Calculated properties

Compound; Symmetry; Case; Functional; Remark; Calculated direct band gap [eV]; measured
tetragonal yttrium orthotantalate; P-4m2; -; LDA (VWN); -; 2.713; YTaO4 (C2/c): band gap = 5.0 eV (transmittance)
rhombohedral GaAlN2; R3m; on the lattice of InAlN2; HSE06; -; 2.492; -
LiCoOSe; R3m; at 1.5 GPa; r2SCAN; -; 1.308; -
β-indium(II) selenide; -; +0.8% biaxial strain in the (0001) plane; LDA; doubtful: the gap is so narrow that the bands may be crossed or inverted; 0.129; InSe (P63/mmc): band gap = 1.34 eV (as the energy of the lowest free exciton, at 17 K, by optical absorption, on a single crystal)